| Crystal | Space group | System | Method | Result | observed |
|---|---|---|---|---|---|
| barium lead tin oxide BaPbSn2O6 | Amm2 | (001) biaxial strain, ε = +0.5% | r2SCAN meta-GGA | minimum optical phonon frequency ω_min at the Γ point (imaginary modes negative) -30.94 cm^-1 | - |
| K2SnAs2 | Ibam | - | PET-MAD-S 1.6 (machine-learned potential) | minimum optical phonon frequency ω_min at the Γ point (imaginary modes negative) 41.40 cm^-1 | - |
| VNbMo2 intermetallic | P2/m | - | PET-OMAD-S (machine-learned potential) | minimum optical phonon frequency ω_min at the Γ point (imaginary modes negative) 174.8 cm^-1 | - |
| ScNbPt2 intermetallic | Amm2 | - | MACE-MPA-0 (machine-learned potential) | minimum optical phonon frequency ω_min at the Γ point (imaginary modes negative) 71.18 cm^-1 | - |
| CaCl2H2K2 | P4/mmm | - | PBE+D3(BJ) | minimum optical phonon frequency ω_min at the Γ point (imaginary modes negative) 52.40 cm^-1 | - |
| ordered Sn0.5Ge0.5O2 | Cmmm | -1.5% uniaxial strain parallel to [001] | DFT (PBE) | minimum optical phonon frequency ω_min at the Γ point (imaginary modes negative) 38.26 cm^-1 | - |
| half-Heusler NiSbTb | - | - | MACE-MPA-0 (machine-learned potential) | minimum optical phonon frequency ω_min at the Γ point (imaginary modes negative) 149.9 cm^-1 | - |
| B2NP | R3m | - | PET-MAD-S 1.6 (machine-learned potential) | minimum optical phonon frequency ω_min at the Γ point (imaginary modes negative) 308.4 cm^-1 | - |
| CIn2SV | P-6m2 | - | BLYP | minimum optical phonon frequency ω_min at the Γ point (imaginary modes negative) 37.53 cm^-1 | - |
| ordered AlP0.5As0.5 | P3m1 | +0.5% uniaxial strain parallel to [11-20] | r2SCAN meta-GGA | minimum optical phonon frequency ω_min at the Γ point (imaginary modes negative) 52.52 cm^-1; orientationally averaged electronic relative permittivity εr,∞ 7.788; zero-frequency electronic refractive index (directional average) 2.791 | - |
| AsCaIMg | Pmm2 | +3% biaxial strain parallel to (001), zero out-of-plane strain | PBE+D3(BJ) | minimum optical phonon frequency ω_min at the Γ point (imaginary modes negative) 45.12 cm^-1 | - |
| O6Si2Ti | C2 | +1.5% biaxial strain parallel to (001), zero out-of-plane strain | DFT (PBE) | minimum optical phonon frequency ω_min at the Γ point (imaginary modes negative) 71.38 cm^-1 | - |
| CuO (cupric oxide) | P42/mmc | +2.4% uniaxial strain parallel to [001] | DFT-LDA | minimum optical phonon frequency ω_min at the Γ point (imaginary modes negative) 172.5 cm^-1 | - |
| chalcopyrite magnesium silicon nitride | I-42d | -3.6% biaxial strain parallel to (001), zero out-of-plane strain | CHGNet 0.3.0 (machine-learned potential) | minimum optical phonon frequency ω_min at the Γ point (imaginary modes negative) 230.5 cm^-1 | - |
| ordered Hf0.5Zr0.5O2 | Cmmm | +3% uniaxial strain parallel to [001] | DFT (PBE) | minimum optical phonon frequency ω_min at the Γ point (imaginary modes negative) 96.55 cm^-1; orientationally averaged electronic relative permittivity εr,∞ 4.928; zero-frequency electronic refractive index (directional average) 2.220 | - |
| L12 GeNi3 | - | under an applied pressure of 2 GPa | AM05 | minimum optical phonon frequency ω_min at the Γ point (imaginary modes negative) 200.3 cm^-1 | - |
| BiLaOS2 | P4/nmm | +1.5% uniaxial strain parallel to [110] | vdW-DF-cx | minimum optical phonon frequency ω_min at the Γ point (imaginary modes negative) 22.96 cm^-1 | - |
| ordered Cd0.75Zn0.25S | P-43m | (001) biaxial strain, ε = +0.5% | PET-OMat-S (machine-learned potential) | minimum optical phonon frequency ω_min at the Γ point (imaginary modes negative) 56.54 cm^-1 | - |
| ilmenite-type magnesium metasilicate | - | (0001) biaxial strain, ε = +3% | rigid-ion Morse (force field) | minimum optical phonon frequency ω_min at the Γ point (imaginary modes negative) 175.8 cm^-1 | - |
| GeSSe | - | two-dimensional crystal | revPBE | minimum optical phonon frequency ω_min at the Γ point (imaginary modes negative) 76.39 cm^-1 | - |
| alpha′-CoFe | - | (001) biaxial strain, ε = -1% | MEAM (force field) | minimum optical phonon frequency ω_min at the Γ point (imaginary modes negative) 287.1 cm^-1 | - |
| Li3OCl | Pm-3m | +0.75% biaxial strain in the (111) plane | DFT (PBEsol) | minimum optical phonon frequency ω_min at the Γ point (imaginary modes negative) 143.1 cm^-1; orientationally averaged electronic relative permittivity εr,∞ 3.233 | - |
| ordered CGe2.5Si2.5 | Pm | - | MACE-MPA-0 (machine-learned potential) | minimum optical phonon frequency ω_min at the Γ point (imaginary modes negative) 66.01 cm^-1 | - |
| CdC2Se2 | Pc | - | PET-OMAD-S (machine-learned potential) | minimum optical phonon frequency ω_min at the Γ point (imaginary modes negative) 79.98 cm^-1 | - |
| ordered TlBr0.5Cl0.5 | P4/mmm | - | DFT (PBEsol) | minimum optical phonon frequency ω_min at the Γ point (imaginary modes negative) 13.25 cm^-1; orientationally averaged electronic relative permittivity εr,∞ 6.264; zero-frequency electronic refractive index (directional average) 2.503 | - |
| ordered CdSe0.5S0.5 | P-4m2 | - | Stillinger-Weber (force field) | minimum optical phonon frequency ω_min at the Γ point (imaginary modes negative) 118.1 cm^-1 | - |
| lithium gallium molybdenum oxide LiGaMo2O8 | P-1 | (010) biaxial strain, ε = -3.6% | DFT (PBEsol) | minimum optical phonon frequency ω_min at the Γ point (imaginary modes negative) 85.25 cm^-1; orientationally averaged electronic relative permittivity εr,∞ 4.044; zero-frequency electronic refractive index (directional average) 2.011 | - |
| hafnium niobium nitride HfNbN2 | P-6m2 | - | PET-OMAD-S (machine-learned potential) | minimum optical phonon frequency ω_min at the Γ point (imaginary modes negative) 137.2 cm^-1 | - |
| Pt3Cd3Ga2 intermetallic | Pm | - | PET-OMat-S (machine-learned potential) | minimum optical phonon frequency ω_min at the Γ point (imaginary modes negative) 32.79 cm^-1 | - |
| MoS2 (molybdenum disulphide) | - | two-dimensional crystal, uniaxial strain εyy = -1.6%, y in-plane and ⊥ shortest lattice vector | PET-OMAD-S (machine-learned potential) | minimum optical phonon frequency ω_min at the Γ point (imaginary modes negative) 263.4 cm^-1 | - |
| GeSi5 | Imm2 | - | DFT (PBEsol) | minimum optical phonon frequency ω_min at the Γ point (imaginary modes negative) 111.8 cm^-1 | - |
| α-gallium(III) oxide | R-3c | (0001) biaxial strain, ε = -1.2% | r2SCAN meta-GGA | minimum optical phonon frequency ω_min at the Γ point (imaginary modes negative) 161.2 cm^-1; orientationally averaged electronic relative permittivity εr,∞ 3.954; zero-frequency electronic refractive index (directional average) 1.988; double refraction (ne − no) -0.013 | Ga2O3 (R-3c): refractive index = 2.01 (film, 269 nm, at 633 nm, spectroscopic ellipsometry); unstrained Ga2O3 (α, corundum, R-3c): electronic permittivity = 3.69 |